First-principles data

With PBE+D3(BJ), we obtain for ZnCdS2 (P3m1, no. 156) a volume of 22.5 Å³ per atom. Calculations on hafnium dioxide (P42/nmc, no. 137) with PET-OMAD-S (machine-learned potential) yield a volume of 10.9 Å³ per atom. As measured, HfO2 (P21/c) has a volume of 11.53 Å³/atom (diffraction). Calculations on C3GeSi6 (R3m) with GGA-PBE yield a volume of 14.4 Å³ per atom. With rigid-ion Morse (force field), we obtain for Zn3MgO4 (Cm, no. 8) ((100) in-plane biaxial strain of -4.5%) a volume of 11.3 Å³ per atom.